First-principles data

Task: estimate the DFT-r2SCAN result for Be$_2$SeTe$_3$Zn$_2$ (#8).
Answer: volume 24.0 Å³/atom

Task: estimate the SOGGA result for BIn$_2$P$_3$ (#119) (-1.5% uniaxial strain along [001]).
Answer: volume 19.8 Å³/atom

Task: estimate the PET-OMAD-S (machine-learned potential) result for CuMo (#123).
Answer: volume 13.4 Å³/atom

Task: estimate the DFT-HSE06 result for O$_3$PbW (#221).
Answer: volume 12.7 Å³/atom

Task: estimate the PET-OMat-S (machine-learned potential) result for MgS$_2$Zn (#33) (+1% biaxial strain in the (001) plane).
Answer: volume 21.9 Å³/atom

Task: estimate the DFT-PBEsol result for InS$_2$Sb (#123).
Answer: volume 22.6 Å³/atom

Task: estimate the optB88-vdW result for lithium gallium disulfide (#122).
Answer: volume 20.3 Å³/atom
In the lab, LiGaS2 (Pna21) shows a volume of 19.90 Å³/atom (diffraction).

Q: What does PET-OMAD-S+D3(BJ) (machine-learned potential) give for Cd$_2$Mg$_2$S$_5$Zn (#44)?
A: The volume is 22.0 Å³/atom.

Task: estimate the r2SCAN+SOC result for AgCdHfZr (#99).
Answer: volume 20.8 Å³/atom

Q: What does rSCAN give for BaRaSe$_2$ (#166)?
A: The volume is 38.3 Å³/atom.

Task: estimate the DFT-r2SCAN result for Hg$_3$Pb$_4$S$_6$Se (#160) (at 1 GPa).
Answer: volume 30.8 Å³/atom

Task: estimate the BEEF-vdW result for AgHf$_2$Pd$_3$ (#99) (+1% uniaxial strain along [001]).
Answer: volume 17.9 Å³/atom

Task: estimate the DFT-r2SCAN result for CdMgS$_3$Sn (#156) (+1% biaxial strain in the (11-20) plane).
Answer: volume 21.2 Å³/atom

Q: What does rMS-RPBEl give for CrNi$_3$P$_3$Pd$_2$ (#38)?
A: The volume is 12.1 Å³/atom.

Q: What does SevenNet-l3i5 (machine-learned potential) give for Cd$_4$Pb$_2$SSe$_3$Te$_2$ (#5)?
A: The volume is 34.7 Å³/atom.

Q: What does DFT-PBEsol give for Ag$_4$Br$_3$I (#121)?
A: The volume is 30.0 Å³/atom.

Task: estimate the PET-OMat-S (machine-learned potential) result for VCo2Zn (Fm-3m).
Answer: volume 11.7 Å³/atom

Q: What does TM give for R-Nb2O5 (C2/m) (-2% uniaxial strain along [010])?
A: The volume is 14.0 Å³/atom.
As measured, unstrained Nb2O5 (C2/m) has a volume of 14.64 Å³/atom (diffraction).

Q: What does PET-MAD-S 1.6 (machine-learned potential) give for Cd$_2$SSe$_2$Sn$_2$Te (#25)?
A: The volume is 25.8 Å³/atom.

Task: estimate the MACE-MPA-0 (machine-learned potential) result for Li2TlAsBr6 (R-3, rhombohedral).
Answer: volume 32.4 Å³/atom

Q: What does SCAN+rVV10 give for AgF$_6$KZr (#149)?
A: The volume is 17.5 Å³/atom.

Q: What does PET-OMat-S (machine-learned potential) give for SbNO (Cc)?
A: The volume is 21.0 Å³/atom.

Q: What does PET-MAD-S 1.6 (machine-learned potential) give for Li$_2$Rb$_2$SSe (#99)?
A: The volume is 25.0 Å³/atom.

Task: estimate the DFT-HSE06 result for orthorhombic molybdenum monoboride (+1.2% biaxial strain in the (100) plane).
Answer: volume 10.3 Å³/atom
In experiments on unstrained MoB (I41/amd), the volume is 10.23 Å³/atom (diffraction).